First-principles data

When Cr2Ge3O12 (P21/c) is calculated with HSE, the calculated VBM–CBM gap is 1.71 eV.

When SnFeLiO4 (#62) is calculated with r2SCAN+U, the calculated VBM–CBM gap is 3.09 eV.

We ran r²SCAN on AlCo4B4 (#71) and found that its calculated VBM–CBM gap is 0.00 eV.

We ran r2SCAN+rVV10 on LaBaHOF2 (#166) and found that its calculated VBM–CBM gap is 3.95 eV.

We ran HSE on copper(I) sulfide (#182) and found that its calculated VBM–CBM gap is 0.00 eV. In the lab, Cu2S (chalcocite, orthorhombic) shows a band gap of 1.2 eV (direct).

We ran r2SCAN+rVV10 on HgZn38PtTe40 (Pm) and found that its calculated VBM–CBM gap is 0.00 eV.

We ran HSE on Cd3Ni2Ge (#227) and found that its calculated VBM–CBM gap is 0.00 eV.

We ran r2SCAN+rVV10 on Al3AgP2Te2 (#115) and found that its calculated VBM–CBM gap is 0.80 eV.

When ordered Mg0.125Zn0.875O (#156) is calculated with an optimally tuned hybrid with spin-orbit coupling, the calculated VBM–CBM gap is 3.71 eV.

We ran HSE on sodium bismuthate (#12) and found that its calculated VBM–CBM gap is 2.52 eV. As measured, NaBiO3 (R-3) has a band gap of 2.6 eV.

We ran HSE on barium aluminate (#193) and found that its calculated VBM–CBM gap is 5.91 eV. In the lab, BaAl2O4 (P63) shows a band gap of 5.8 eV (approximate).

We ran r2SCAN+D3 on tricesium monoxide (#193) and found that its calculated VBM–CBM gap is 0.00 eV.